Simulation summary

* Ca1 I3 Tl1 (Cmcm): derived from HSE06, and from an estimate of Ce³⁺'s light (PBEsol ΔSCF and a learned potential's force constants, scaled to measurement) band gap less the estimated energy of Ce³⁺'s emission 0.99 eV
* Ca2 P2 S6 (P21/c): derived from HSE06, and from an estimate of Ce³⁺'s light (PBEsol ΔSCF and a learned potential's force constants, scaled to measurement) band gap less the estimated energy of Ce³⁺'s emission 1.57 eV